First-principles data

HfZrTi2N4 (R3m), +1% isotropic strain within the (0001) plane by GGA-PBE → volume 10.9 A^3/atom
MgNiPCl (I-4m2) by RPBE → density of states N(E) averaged over approximately EF ± 0.2 eV 0.819 states/eV per atom
Hg3SeTe2 (I-4m2), with the lattice vectors of Cd3SeTe2 by GGA-PBEsol → single-crystal elastic constant C44 19.37 GPa, isotropic Poisson ratio (VRH) 0.374, longitudinal acoustic velocity (polycrystalline average) 2.874 km s⁻¹, polycrystalline transverse sound velocity 1.288 km s⁻¹, θD from the mean sound velocity 136.0 K
TlGaBi2 (P4/mmm) by GGA-PBEsol → density of states N(E) averaged over approximately EF ± 0.2 eV 0.454 states/eV per atom
HfTi3Si4 (Pmm2) by GGA-PBE → a-axis length 3.681 Å, lattice constant b 7.528 Å, cell parameter along the c axis 4.502 Å, ρ 5.782 g/cm³, nearest-neighbor distance averaged over all atoms 2.623 Å
PtCu3Al6 (Pm) by PET-MAD-S 1.6 (machine-learned potential) → Hill-averaged shear modulus GH 73.89 GPa, Young's modulus (Voigt–Reuss–Hill average) 184.1 GPa
LiAgSe (P21), +1.5% isotropic strain within the (001) plane by GGA-PBEsol → d_max from Li to its first coordination shell 3.455 Å, relative change in the (001) interplanar spacing -1.469 %
In6AlP7 (I-4m2), +4.5% biaxial strain in the (001) plane by LDA → calculated smallest direct gap 0.514 eV
Heusler LiPd2Ge (Fm-3m) by GGA-PBEsol → bulk elastic modulus 142 GPa
LiPt2Sn (Fm-3m) by r2SCAN+rVV10 → volume 15.5 A^3/atom
IrPtCuAl3 (P4mm) by GGA-PBEsol → ρ 10.83 g/cm³, nearest-neighbor distance averaged over all atoms 2.594 Å, a-axis length 3.022 Å, cell parameter along the c axis 8.929 Å, average distance from the Cu site to its 8 nearest neighbors 2.577 Å
Cd5HgS6 (Cm) by GGA-PBEsol → volume 24.9 A^3/atom
zinc-blende gallium phosphide by GGA-PBEsol → ρ 4.161 g/cm³, nearest-neighbor distance averaged over all atoms 2.354 Å, a-axis length 5.437 Å, average distance from the Ga site to its 4 nearest neighbors 2.354 Å [expt.: density = 4.13 g/cm³ (zincblende, 300 K), a = 5.451 Å (powder X-ray diffraction)]
HfTa2W4N7 (C2/m) by r²SCAN → density of states N(E) averaged over approximately EF ± 0.4 eV 0.249 states/eV per atom
CoNiSi4 (P4/mmm), +2% isotropic strain within the (001) plane by GGA-PBEsol → lowest Γ-point phonon frequency excluding acoustic modes (imaginary reported as negative) 170.5 cm⁻¹
FePtNi6 (P4/mmm) by rSCAN → density of states N(E) averaged over approximately EF ± 0.2 eV 1.010 states/eV per atom, spin polarization near the Fermi level -67.90 %, maximum atom-resolved spin moment 3.088 μB
Pb2In (I4/mmm) by GGA-PBEsol → a-axis length 4.015 Å, cell parameter along the c axis 10.66 Å, ρ 10.23 g/cm³, nearest-neighbor distance averaged over all atoms 3.322 Å
Ni6BSn2 (P-62m) by LDA → density of states N(E) averaged over approximately EF ± 0.2 eV 0.462 states/eV per atom
Sn2S2SeTe (P3m1), P3m1 ordering, 20% unlike pairs by LDA → calculated Eg 0.00 eV
β-tin-type indium antimonide, +1.6% biaxial strain parallel to (001), zero out-of-plane strain by GGA-PBEsol → nearest-neighbor distance averaged over all atoms 3.055 Å, shortest In–neighbor distance in the first coordination shell 3.055 Å, d_max from In to its first coordination shell 3.163 Å
NbMo2CrN4 (P2/m), +0.75% strain applied along the [100] axis by GGA-PBEsol (remark: doubtful) → maximum atom-resolved spin moment 0.387 μB
B2Al3N5 (R3m) by r2SCAN+rVV10 → calculated Eg 3.58 eV
W3SSe5, two-dimensional structure by GGA-PBE (remark: doubtful) → ionization potential 5.07 eV
TiVC2 (R-3m), on the lattice of TiTaC2 by GGA-PBE → nearest-neighbor distance averaged over all atoms 2.199 Å, average distance from the V site to its 6 nearest neighbors 2.181 Å